Simulation summary

Within SG4, wurtzite ZnS in P63mc (+0.75% shear strain between [0001] and [1-100]) is found to have an energy relative to the unstrained cell of 0.101 meV/atom and a shear stress of 0.204 GPa.

Within DFT-HSE06, AgLaSe3Sr in Cmcm is found to have a mean electron effective mass of 0.76 m_e.

Within HISS, Ba2C2Te in C2/m is found to have a bulk modulus of 36 GPa.

AlTiY in P4/nmm was studied in r2SCAN+SOC, where its density of states within about 0.2 eV of the Fermi level equals 1.075 states/eV per atom.

Rh3Al in I4/mmm was studied in DFT-r2SCAN, where its density of states within about 0.2 eV of the Fermi level equals 0.780 states/eV per atom, its mean Fermi velocity equals 2.313 10⁵ m/s, its Drude plasma energy (mean over directions) equals 3.114 eV, its Drude plasma energy (in the basal plane) equals 3.105 eV, its Drude plasma energy (along c) equals 3.131 eV and its resistivity times mean free path, ρλ (mean over directions) equals 17.48 10⁻¹⁶ Ω m².

PbSiSn2 in P-6m2 (-3% uniaxial strain along [0001], other dimensions held) was studied in DFT-PBEsol, where its energy relative to the unstrained cell equals 8.172 meV/atom and its uniaxial stress, positive in tension equals -2.841 GPa.

In the lab, GeMg2O4 (Fd-3m) shows a volume of 10.01 Å³/atom (diffraction). GeMg2O4 in Imma was studied in PET-OMat-S (machine-learned potential), where its volume equals 10.6 Å³/atom.

Within DFT-PBEsol, CaNi4O8 in R-3m (-1.5% uniaxial strain along [0001], other dimensions held) is found to have a calculated band gap of 0.00 eV.

Within DFT-PBEsol, Al2Cu3 in I4/mmm (on the lattice of Pd3Al2) is found to have a density of states within about 0.2 eV of the Fermi level of 0.223 states/eV per atom, a Drude plasma energy (mean over directions) of 7.122 eV, a Drude plasma energy (in the basal plane) of 7.120 eV, a Drude plasma energy (along c) of 7.128 eV, a resistivity times mean free path, ρλ (mean over directions) of 11.38 10⁻¹⁶ Ω m² and a resistivity times mean free path, ρλ (in the basal plane) of 11.17 10⁻¹⁶ Ω m².

I6RuZr in P31m was studied in DFT (LDA) (remark: doubtful), where its hole mass (harmonic mean over directions) equals 6.513 m_e.

Within DFT-PBEsol, Ni2SnY2 in Immm is found to have a volume of 19.3 Å³/atom.

Within B3LYP, InGa2AlSb4 in Amm2 (-2% biaxial strain in the (100) plane) is found to have a calculated band gap of 1.12 eV.

Pd3FeAg2 in P4/mmm was studied in DFT (LDA) (remark: doubtful: it relaxed to a cell whose proportions differ from the given one's by over 8%), where its net magnetic moment equals 0.59 μB/atom.

Within DFT-r2SCAN, Mo2Pb3Sb in Fmm2 (remark: without LO-TO splitting) is found to have a highest zone-center phonon frequency of 194 cm-1.

AlGaN3Sc in Imm2 (-0.75% uniaxial strain along [010]) was studied in revPBE0, where its calculated band gap equals 3.70 eV.

Within HSE06+BSE, Ge2HfO8Si in Cmmm is found to have a refractive index at 589 nm with excitons of 2.002.

AgBaOS in Pmmm was studied in DFT-PBEsol, where its volume equals 21.3 Å³/atom.

Within DD-RSH-CAM, Bi2CsMg2Rb in P4mm is found to have a calculated band gap of 1.02 eV.

Within DFT-PBEsol, BiGaO6W in P312 is found to have a mean electronic relative permittivity of 6.515, a long-wavelength refractive index (mean over directions) of 2.552 and a birefringence (extraordinary less ordinary index) of 0.038.

Within PET-OMAD-S (machine-learned potential), GeSiVW in Pmm2 is found to have a lowest optical phonon at the zone centre (negative if imaginary) of 100.4 cm⁻¹.

Within optPBE-vdW, BaCd2O3 in P-3m1 is found to have a shear modulus (Hill average) of 29.71 GPa, a Young's modulus (Hill average) of 80.98 GPa, an elastic constant C11 of 140.2 GPa, an elastic constant C12 of 86.91 GPa and an elastic constant C13 of 70.50 GPa.

N4TiW2Zr in P3m1 was studied in SCAN, where its density of states within about 0.2 eV of the Fermi level equals 0.461 states/eV per atom.

Within WC, Ag5Sr in F-43m (at 0.5 GPa) (remark: doubtful) is found to have a density of states within about 0.2 eV of the Fermi level of 0.480 states/eV per atom.

Within PET-MAD-S 1.6 (machine-learned potential), AlAsGa2N2 in P3m1 is found to have an elastic constant C44 of 57.22 GPa, a Poisson's ratio (Hill average) of 0.306, a Vickers hardness (empirical estimate) of 8.572 GPa, a longitudinal speed of sound in a polycrystal of 6.205 km/s, a transverse speed of sound in a polycrystal of 3.281 km/s and an elastic Debye temperature of 451.6 K.

Within DD-RSH-CAM, CdLi2Se2SiTe2 in C2 is found to have a calculated smallest direct gap of 2.809 eV.

Within MACE-MPA-0 (machine-learned potential), CsHKSb in P3m1 is found to have a lowest optical phonon at the zone centre (negative if imaginary) of 46.43 cm⁻¹.

AlCsSe3 in Cc (-0.8% biaxial strain in the (001) plane) was studied in DFT-HSE06, where its lattice constant b equals 13.24 Å, its density equals 3.805 g/cm³ and its mean distance to the nearest neighbour equals 2.639 Å.

Within DFT-PBEsol, CdIn2Ti2Zr in I4/mmm is found to have a density of states within about 0.4 eV of the Fermi level of 0.891 states/eV per atom, a shear modulus (Hill average) of 56.06 GPa, a Young's modulus (Hill average) of 143.1 GPa, an elastic constant C11 of 157.7 GPa, an elastic constant C12 of 83.28 GPa and an elastic constant C13 of 79.80 GPa.

RuCo2Al3 in P4/mmm was studied in MS-PBEl, where its density of states within about 0.2 eV of the Fermi level equals 0.328 states/eV per atom.

Within DFT (LDA), Ca4MgTe5 in Immm (+2% biaxial strain in the (001) plane) is found to have a volume of 30.3 Å³/atom.

Au2ScSn in I4/mmm was studied in r2SCAN+SOC, where its calculated band gap equals 0.00 eV.

Within DFT-PBEsol, Cs2K2Mg4P3Sb in I4mm is found to have a formation energy of -0.61 eV/atom.